Calculated properties

At the PBEsol level, In2Ga2AlSb5 in I-4m2 shows a frequency of the lowest Γ-point optical mode (negative values denote imaginary frequencies) of 35.47 cm⁻¹, a lattice thermal conductivity (κxx + κyy + κzz)/3 at 300 K of 10.84 W m-1 K-1, a phonon thermal conductivity perpendicular to the c-axis at 300 K of 12.38 W m-1 K-1 and a mean κ_lat of the monoisotopic crystal at T = 300 K of 10.93 W m-1 K-1.
According to r2SCAN, ordered Ba0.5Ca0.5S in R-3m, No. 166 has a ΔEf of -2.40 eV/atom.
According to PET-OMAD-S (machine-learned potential), CsGaTe2 in P-1 (remark: doubtful; without LO-TO splitting) has a maximum zone-center phonon frequency (no LO-TO splitting) of 221 cm⁻¹.
At the PBEsol level, Zn4Mg2Se4TeS in Cm, No. 8 shows an electron band mass of 0.12 m0.
According to AM05, Mg3TeS2 in Cmc21 has an energy relative to the composition-weighted average of MgTe and MgS in their P63mc forms of 15.79 meV atom⁻¹.
At the PET-OMat-S (machine-learned potential) level, Ti2Ta4CN5 in P3m1, No. 156 shows a ΔEf of -1.14 eV/atom.
At the PET-OMat-S (machine-learned potential) level, LiMgAgTe2 in I-4m2, No. 119 shows a frequency of the lowest Γ-point optical mode (negative values denote imaginary frequencies) of -137.6 cm⁻¹.
According to PBEsol, CdScSbTe in R3m, No. 160 has a calculated minimum direct band gap of 1.373 eV.
According to HSE06, Tl3AsO4 (thallium(I) arsenate) in P63, No. 173 has a calculated minimum direct band gap of 3.749 eV.
According to rev-vdW-DF2, NbTe2H in R3m has a calculated minimum direct band gap of 1.410 eV.
At the PBEsol level, AgAuAl2O4 in P-6m2 (+3% uniaxial strain along [0001]) shows a volume per atom of 11.2 Å3/atom.
According to r2SCAN+D3(BJ), NH4At in Imm2, No. 44 (remark: without LO-TO splitting) has a maximum zone-center phonon frequency (no LO-TO splitting) of 3418 cm⁻¹.
According to HSE06, InAlPSb in R3m, No. 160 (+1.2% uniaxial strain along [1-100]) has a calculated band gap of 0.19 eV.
According to HSE06, Al2AsSb in I-42d (-1.2% biaxial strain in the (001) plane) has a calculated minimum direct band gap of 1.936 eV.
At the LDA level, CuPt4 in I4/m, No. 87 shows a density of electronic states g(E) within roughly 0.2 eV on either side of the Fermi level of 1.289 states/eV per atom.
According to r2SCAN, CdHg2Zn2S5 in I-4m2, No. 119 has a frequency of the lowest Γ-point optical mode (negative values denote imaginary frequencies) of 21.68 cm⁻¹.
At the r2SCAN level, PbSiO3 (lead metasilicate) in Pm-3m, No. 221 (-3% biaxial strain in the (001) plane) shows a mean high-frequency relative permittivity of 5.468, a zero-frequency electronic refractive index (directional average) of 2.338 and an optical birefringence (extraordinary minus ordinary) of -0.028. As measured, unstrained PbSiO3 (alamosite, P2/c) has a size of the birefringence of 0.021 (single crystal, at 589 nm). As measured, unstrained PbSiO3 (monoclinic) has a refractive index of 1.961 (at 589 nm, anisotropic crystal).
According to HSE06, TaBiO5 in C2/c, No. 15 (on the lattice of VBiO5) has a calculated minimum direct band gap of 2.644 eV.
At the LDA level, YNi3Cu2 in P6/mmm, No. 191 (remark: doubtful: it includes the strain energy of another functional's geometry) shows a ΔEf of -0.27 eV/atom.
According to v2-sregTM, PbHfO3 in R3m has a calculated minimum direct band gap of 3.106 eV. Experimentally, PbHfO3 (perovskite, Pbam) has a band gap of 3.4 eV (optical measurement).
At the MACE-MPA-0 (machine-learned potential) level, TiNb2Ga in P42/mmc, No. 131 shows a volume per atom of 17.1 Å3/atom.
At the LDA level, BaPtH4 in Immm shows a volume per atom of 13.1 Å3/atom.
At the PBEsol level, BaHBrCl in Pm, No. 6 (at 2 GPa) shows a frequency of the lowest Γ-point optical mode (negative values denote imaginary frequencies) of 48.13 cm⁻¹.
At the HSE06 level, zinc-blende MgSe in F-43m (+2.4% biaxial strain in the (001) plane, other dimensions held) shows a calculated band gap of 3.38 eV. In experiments on unstrained MgSe (zinc blende, F-43m), the band gap is 4.05 eV (300 K).